{"compound": "MnAgAu2S4", "space_group": "I-42m", "method": "DFT-HSE06", "volume per atom [Å3/atom]": 22.1}
{"compound": "ordered Mg₀.₅Zn₀.₅SiSb₁.₅P₀.₅", "space_group": "P1, #1", "system": "+0.8% uniaxial strain along [001]", "method": "DFT-PBEsol", "energy difference ΔE with respect to the unstrained lattice [meV per atom]": 0.398, "uniaxial normal stress (compression negative) [GPa]": 0.615}
{"compound": "WZrO₄", "space_group": "Cmmm, #65", "method": "RPA@r2SCAN", "formation enthalpy [eV per atom]": -2.58}
{"compound": "AlZnCuIr", "space_group": "I4̄m2, #119", "method": "DFT-HSE06", "density of states N(E) averaged over approximately E_F ± 0.2 eV [states/eV per atom]": 0.273, "⟨v_F⟩ [10⁵ m/s]": 9.065, "G_H [GPa]": 40.34, "Hill-averaged Young's modulus [GPa]": 112.1, "stiffness matrix element C11 [GPa]": 235.3, "stiffness matrix element C12 [GPa]": 103.6}
{"compound": "Au₃Fe", "space_group": "Pmmn, #59", "method": "DFT (LDA)", "density of states N(E) averaged over approximately E_F ± 0.2 eV [states/eV per atom]": 0.886, "spin polarisation near the Fermi level [%]": -66.78, "largest local magnetic moment (spin contribution) [μB]": 3.046, "expt.": "Au3Fe (alloy, Fm-3m): ordered moment = 3 μB (for Fe, SQUID magnetometry)"}
{"compound": "VTiZrN₃", "space_group": "Imm2, #44", "method": "DFT-HSE06", "density of states N(E) averaged over approximately E_F ± 0.2 eV [states/eV per atom]": 0.383}
{"compound": "RbNaZnS2", "space_group": "C2/c", "system": "+5.4% shear strain between [010] and [100]", "method": "DFT (LDA)", "energy difference ΔE with respect to the unstrained lattice [meV per atom]": 3.309, "stress in shear [GPa]": 0.806}
{"compound": "PtLaGe₂Si", "space_group": "I4mm, #107", "method": "r2SCAN+SOC", "density of states N(E) averaged over approximately E_F ± 0.2 eV [states/eV per atom]": 0.253}
{"compound": "Mg₂BN₂Br", "space_group": "C2/c, #15", "system": "at 8 GPa", "method": "DFT-PBEsol", "ε_s": 9.8}
{"compound": "Al₃Ni₂Y", "space_group": "P6/mmm, #191", "method": "TPSS", "formation enthalpy [eV per atom]": -0.63}
{"compound": "CdMg₂CaO₄", "space_group": "Cmmm, #65", "method": "DFT-PBEsol", "CBM effective mass [m_e]": 0.29}
{"compound": "Li2LaAlO4", "space_group": "I-42m", "method": "DFT-r2SCAN", "average lattice thermal conductivity at room temperature [W m⁻¹ K⁻¹]": 5.278, "κ_ph(300 K) perpendicular to the c axis [W m⁻¹ K⁻¹]": 5.800, "κ_L,c(300 K) [W m⁻¹ K⁻¹]": 4.233, "directionally averaged lattice thermal conductivity at room temperature without isotope scattering [W m⁻¹ K⁻¹]": 5.295}
{"compound": "Sn₃GeSi₂", "space_group": "Imm2, #44", "method": "DFT-PBEsol", "volume per atom [Å3/atom]": 27.4}
{"compound": "CuPdScGe₂", "space_group": "I4̄m2, #119", "system": "-3.6% biaxial strain in the (001) plane", "method": "HISS", "lowest optical-branch frequency at the BZ center (negative for an imaginary mode) [cm^-1]": 87.49}
{"compound": "BaSr₂BN₃", "space_group": "P4/mmm, #123", "method": "MACE-MPA-0 (machine-learned potential)", "stiffness matrix element C11 [GPa]": 103.5, "stiffness matrix element C12 [GPa]": 28.90, "stiffness matrix element C13 [GPa]": 29.14, "stiffness matrix element C33 [GPa]": 141.0, "stiffness matrix element C44 [GPa]": -10.25}
{"compound": "NaMgN", "space_group": "Ama2, #40", "method": "PET-MAD-S 1.6 (machine-learned potential)", "formation enthalpy [eV per atom]": -0.06}